Simulation summary

r2SCAN+U predicts that beta′-europium molybdate (remark: the magnetic order is undecided) has a maximum local magnetic moment of 5.93 μ_B, a saturation magnetic polarisation J_s of 0.47 T and a lowest energy among non-FM spin configurations, referenced to FM of 0.0 meV per magnetic atom.
r2SCAN gives Ni5Cr2O8 (P-3) a maximum local magnetic moment of 2.40 μ_B, a saturation magnetic polarisation J_s of 0.00 T and a lowest energy among non-FM spin configurations, referenced to FM of -115 meV per magnetic atom.
r2SCAN+U gives FeLiSb₂O₇ (Pnna, no. 52) a maximum local magnetic moment of 4.05 μ_B, a saturation magnetic polarisation J_s of 0.00 T and a lowest energy among non-FM spin configurations, referenced to FM of -11 meV per magnetic atom.
r2SCAN gives Mn₁₄CuSe₁₄At (I4̄, no. 82) a maximum local magnetic moment of 4.26 μ_B, a saturation magnetic polarisation J_s of 0.00 T and a lowest energy among non-FM spin configurations, referenced to FM of -124 meV per magnetic atom.
r2SCAN gives ScFe2SiC (Cmcm) a maximum local magnetic moment of 1.62 μ_B, a saturation magnetic polarisation J_s of 0.00 T, a magnitude of the spin polarisation of the Fermi-level density of states of 0.00 % and a lowest energy among non-FM spin configurations, referenced to FM of -81 meV per magnetic atom.
r2SCAN predicts that Pd₄Y₄Lu₃ (P4/mbm, no. 127) (remark: the magnetic order is undecided) has a maximum local magnetic moment of 0.14 μ_B, a saturation magnetic polarisation J_s of 0.11 T and a magnitude of the spin polarisation of the Fermi-level density of states of 18 %.
r2SCAN gives CoPt3 (Cmmm) a maximum local magnetic moment of 2.20 μ_B, a saturation magnetic polarisation J_s of 0.54 T, a magnitude of the spin polarisation of the Fermi-level density of states of 20 % and a lowest energy among non-FM spin configurations, referenced to FM of 5 meV per magnetic atom. As measured, CoPt3 (Cu3Au type, Pm-3m) has an ordered moment of 1.64 μB (for Co, atomically ordered). As measured, CoPt3 (Pm-3m) has a saturation magnetisation of 0.377 T.
r2SCAN gives Ru₁₃Ti₈Ge₇ (R3m, no. 160) (remark: the magnetic order is undecided) a maximum local magnetic moment of 1.19 μ_B, a saturation magnetic polarisation J_s of 0.06 T, a magnitude of the spin polarisation of the Fermi-level density of states of 77 % and a lowest energy among non-FM spin configurations, referenced to FM of 0.0 meV per magnetic atom.
r2SCAN+rVV10 predicts that Ta₄CsSi₈N₁₆ (P6̄m2, no. 187) has a maximum local magnetic moment of 0.18 μ_B, a saturation magnetic polarisation J_s of 0.00 T and a lowest energy among non-FM spin configurations, referenced to FM of -11 meV per magnetic atom.
r2SCAN gives 4H-barium ruthenate a maximum local magnetic moment of 0.94 μ_B, a saturation magnetic polarisation J_s of 0.00 T, a magnitude of the spin polarisation of the Fermi-level density of states of 0.00 % and a lowest energy among non-FM spin configurations, referenced to FM of -9 meV per magnetic atom. Experiment gives BaRuO3 (3C cubic perovskite, Pm-3m) a saturation moment per atom of 0.16 μB.
HSE06 gives MoZn₃S₄ (P4̄2m, no. 111) (remark: the magnetic order is undecided) a maximum local magnetic moment of 2.41 μ_B, a saturation magnetic polarisation J_s of 0.00 T and a lowest energy among non-FM spin configurations, referenced to FM of -32 meV per magnetic atom.
r2SCAN predicts that Sc₆NaN₂ (P3̄m1, no. 164) (remark: the magnetic order is undecided) has a maximum local magnetic moment of 0.48 μ_B, a saturation magnetic polarisation J_s of 0.10 T, a magnitude of the spin polarisation of the Fermi-level density of states of 19 % and a lowest energy among non-FM spin configurations, referenced to FM of -4 meV per magnetic atom.
r2SCAN predicts that Al₂Gd₂Si₃O₁₂ (I4₁/acd, no. 142) (remark: the magnetic order is undecided) has a maximum local magnetic moment of 6.85 μ_B, a saturation magnetic polarisation J_s of 0.00 T and a lowest energy among non-FM spin configurations, referenced to FM of -0.3 meV per magnetic atom.
r2SCAN predicts that AlNiLu₂ (Fm3̄m, no. 225) has a maximum local magnetic moment of 0.58 μ_B, a saturation magnetic polarisation J_s of 0.00 T, a magnitude of the spin polarisation of the Fermi-level density of states of 0.00 % and a lowest energy among non-FM spin configurations, referenced to FM of -23 meV per magnetic atom.
r2SCAN predicts that Nb10O23 (C2/m) has a maximum local magnetic moment of 0.14 μ_B, a saturation magnetic polarisation J_s of 0.03 T and a magnitude of the spin polarisation of the Fermi-level density of states of 11 %.
r2SCAN predicts that Al₄Rh₅Cr₃₁ (P4/mmm, no. 123) has a maximum local magnetic moment of 2.73 μ_B, a saturation magnetic polarisation J_s of 0.08 T and a magnitude of the spin polarisation of the Fermi-level density of states of 29 %.
r2SCAN+rVV10 gives Bi₃Ba₇ (I4/mmm, no. 139) a maximum local magnetic moment of 0.05 μ_B, a saturation magnetic polarisation J_s of 0.00 T, a magnitude of the spin polarisation of the Fermi-level density of states of 0.00 % and a lowest energy among non-FM spin configurations, referenced to FM of -25 meV per magnetic atom.
r2SCAN predicts that NiVP (Pnma, no. 62) has a maximum local magnetic moment of 1.28 μ_B, a saturation magnetic polarisation J_s of 0.00 T, a magnitude of the spin polarisation of the Fermi-level density of states of 0.00 % and a lowest energy among non-FM spin configurations, referenced to FM of -39 meV per magnetic atom.
r2SCAN+U+rVV10 gives Re₂SnNi₂TeO₁₄ (P3, no. 143) a maximum local magnetic moment of 1.72 μ_B, a saturation magnetic polarisation J_s of 0.00 T and a lowest energy among non-FM spin configurations, referenced to FM of -2 meV per magnetic atom.
r2SCAN gives Z phase (TaCrN) a maximum local magnetic moment of 0.93 μ_B, a saturation magnetic polarisation J_s of 0.00 T, a magnitude of the spin polarisation of the Fermi-level density of states of 0.00 % and a lowest energy among non-FM spin configurations, referenced to FM of -15 meV per magnetic atom.
r2SCAN predicts that NbSi₂N₄ (P6̄m2, no. 187) has a maximum local magnetic moment of 0.37 μ_B, a saturation magnetic polarisation J_s of 0.00 T and a lowest energy among non-FM spin configurations, referenced to FM of -5 meV per magnetic atom.
r2SCAN predicts that MoFe₇P₈Se₈ (P1, no. 1) (remark: the magnetic order is undecided) has a maximum local magnetic moment of 0.92 μ_B, a saturation magnetic polarisation J_s of 0.06 T and a lowest energy among non-FM spin configurations, referenced to FM of 0.0 meV per magnetic atom.
r2SCAN gives Al₁₆CuPd₆Sc₆ (Immm, no. 71) (remark: the magnetic order is undecided) a maximum local magnetic moment of 0.26 μ_B, a saturation magnetic polarisation J_s of 0.08 T, a magnitude of the spin polarisation of the Fermi-level density of states of 16 % and a lowest energy among non-FM spin configurations, referenced to FM of 0.0 meV per magnetic atom.
r2SCAN predicts that V₃Mg₃O₈ (R3̄m, no. 166) has a maximum local magnetic moment of 1.24 μ_B, a saturation magnetic polarisation J_s of 0.00 T and a lowest energy among non-FM spin configurations, referenced to FM of -14 meV per magnetic atom.